DFT results

Task: estimate the rVV10 result for C₂H₆Mg in #14.
Answer: volume 8.5 Å³ per atom

Task: estimate the PBEsol result for CaMgPt₄ in #216 (at the lattice parameters of CaMgNi₄).
Answer: density of states within about 0.2 eV of the Fermi level 0.678 states/eV per atom

Task: estimate the SevenNet-l3i5 (machine-learned potential) result for rock-salt yttrium monoselenide in #225 (+0.8% strain applied along the [001] axis).
Answer: volume 24.3 Å³ per atom
In the lab, unstrained YSe (Fm-3m) shows a volume of 23.76 Å³/atom (diffraction).

Q: What does PBEsol give for Hf3NbN in Pm-3m?
A: The volume is 17.1 Å³ per atom.

Q: What does PBEsol give for La₂Pt₈P in #38 (+2.4% strain applied along the [100] axis)?
A: The computed band gap is 0.00 eV.

Q: What does HSE06 give for Sc₂CoCrO₆ in #148?
A: The net moment is 0.30 μB per atom.

Task: estimate the r2SCAN result for Cs₂KInH₄ in #8.
Answer: mean electron mass 0.62 electron masses

Task: estimate the PBEsol result for HfTa2C in Cmmm (Cmmm order with 67% unlike pairs).
Answer: density of states within about 0.4 eV of the Fermi level 0.494 states/eV per atom

Q: What does PBEsol+SOC give for CaMnAsH in #129?
A: The density of states within about 0.2 eV of the Fermi level is 0.377 states/eV per atom, the largest spin moment on one atom is 1.776 μB and the largest orbital moment on one atom, in size is 0.029 μB.

Task: estimate the r2SCAN result for MnAuNiAl in #47 (remark: not the ground state; doubtful: it relaxed to a cell whose proportions differ from the given one's by over 8%; without LO-TO splitting).
Answer: top optical phonon 311 cm⁻¹

Task: estimate the MS1 result for Ag₃NbO₄ in #121.
Answer: mean electron mass 0.58 electron masses

Q: What does PET-OMat-S (machine-learned potential) give for Y₂Mn₃NiSi₄ in #115?
A: The bulk modulus is 134 GPa.